Compound & Symmetry & System & Method & Result & experiment \\
\hline
CuNiGe2 & Pnnm & - & DFT-PBE & volume per atom 15.1 A^3/atom & - \\
zinc-blende GaN & F-43m & - & Tersoff (force field) & volume per atom 11.4 A^3/atom & GaN (P63mc): volume 11.52 Å³/atom (diffraction) \\
Cr3Nb2Hf3N8 & Pm & - & HSEsol & theoretical E_gap 0.00 eV & - \\
Ni3CoGe2Si2 & Pm & using the PdNi3Ge2Si2 cell parameters & DFT-r2SCAN & theoretical E_gap 0.00 eV & - \\